Simulation summary

In experiments on unstrained Li2O (Fm-3m), the density is 2.02 g/cm³. Calculations on Li2O in Fm-3m (ε_[110] = +2.4%, uniaxial) with PBEsol yield a mass per unit volume of 2.042 g/cm^3, a ⟨dNN⟩ of 1.971 angstrom, a shortest O–neighbor distance in the first coordination shell of 1.971 angstrom, a longest O bond length in the first coordination shell of 2.012 angstrom and a mean lateral strain ε_lat of -0.435 %. Calculations on BiCdPSi in I212121 with PBEsol yield a G_VRH of 21.96 GPa, a Young's modulus (Voigt–Reuss–Hill average) of 58.10 GPa, a highest phonon frequency at q = 0 for the cell used in the calculation of 412.7 cm-1, a Poisson's ratio (Voigt–Reuss–Hill average) of 0.323, a polycrystalline longitudinal elastic wave velocity vl of 3.726 km s⁻¹ and an isotropic aggregate VS of 1.907 km s⁻¹. Calculations on S3Se3Sn2Zr in P3m1 with rVV10 yield a softest optical mode frequency at q = 0 (negative if unstable) of 21.61 cm-1. Calculations on CdMgO2 in R3m with M05-2X yield a calculated electronic band gap of 5.25 eV. Calculations on CoMnZn4 in P4/mmm (ε_[100] = -1%, uniaxial) with PBEsol+DMFT yield a maximum long-time d-shell magnetic moment in the paramagnetic phase of 2.766 μ_B and an instantaneous d-shell moment (maximum over sites) of 3.082 μ_B. With r2SCAN, we obtain for TaHfSi in Fmmm a formation enthalpy of -0.70 eV/atom. Calculations on CuInNbNi in F-43m with PBEsol (remark: without LO-TO splitting) yield an ω_max(Γ) of 189 cm-1. Calculations on Hg2Mg2SSe3 in Pm with PBEsol+D3(BJ) (remark: doubtful: it includes the strain energy of another functional's geometry) yield a MgHgSe2–MgHgS2 mixing energy (Pmn21 endmembers as reference) of 14.49 meV/atom. With HSE06, we obtain for AlMo3Ru4 in Cmmm an electronic DOS in a window of about ±0.2 eV centered on the Fermi energy of 0.440 states/eV per atom. With PBEsol, we obtain for AlCuRu2 in P4mm (remark: without LO-TO splitting) an ω_max(Γ) of 329 cm-1. Calculations on Ga2Ni2Pb in P-3m1 with PET-OMat-S (machine-learned potential) yield an elastic stiffness constant C44 of 28.89 GPa, a Poisson's ratio (Voigt–Reuss–Hill average) of 0.383, a polycrystalline longitudinal elastic wave velocity vl of 3.663 km s⁻¹, an isotropic aggregate VS of 1.595 km s⁻¹ and a ΘD (elastic) of 209.8 K. When unstrained O2Sn (P42/mnm) is measured, the volume is 11.91 Å³/atom (diffraction). With mBEEF, we obtain for rutile O2Sn in P42/mnm (ε_biax = -3% in the (110) plane) a cell volume per atom of 11.6 Å³ per atom.